According to rev-vdW-DF2, Cd2TeSe [P4mm] (remark: doubtful) has an electronic DOS in a window of about ±0.4 eV centered on the Fermi energy of 0.293 states/eV per atom.
At the PBEsol level, trigonal HgMgSe₂ [P3m1] shows a lattice parameter along the a axis of 4.291 Å, a cell length c of 6.919 Å, a ρ of 5.762 g cm⁻³ and a mean nearest-neighbor separation of 2.601 Å.
According to PET-MAD-S 1.6 (machine-learned potential), trigonal SnZr₃Ge₄ [P3m1] has a lowest optical phonon frequency at Γ (imaginary shown as negative) of -53.16 cm-1.
At the WC level, tetragonal ScNbO₄ [P4̄m2] (remark: doubtful) shows a conduction-band effective mass of 0.59 m_e.
According to SevenNet-0 (machine-learned potential), hexagonal LiMn₆In₃Sb₃ [P6̄m2] has a Voigt–Reuss–Hill shear modulus of 22.68 GPa, a Young's modulus (Voigt–Reuss–Hill average) of 60.86 GPa, a single-crystal elastic constant C11 of 88.75 GPa, a single-crystal elastic constant C12 of 67.38 GPa, a single-crystal elastic constant C13 of 31.31 GPa and a single-crystal elastic constant C33 of 139.6 GPa.
Experimentally, unstrained ScN (Fm-3m) has a volume of 11.46 Å³/atom (diffraction). At the PBEsol level, cubic ScN [Fm3̄m] (-2% uniaxial strain along [111]) shows a mean atomic volume of 11.0 Å^3/atom.
According to SevenNet-0+D3(BJ) (machine-learned potential), Bi2TeSe [P3m1] has a mean atomic volume of 31.4 Å^3/atom.
According to MACE-MPA-0 (machine-learned potential), monoclinic Sc₃YGa₂N₆ [Cm] has a formation energy of -1.24 eV/atom.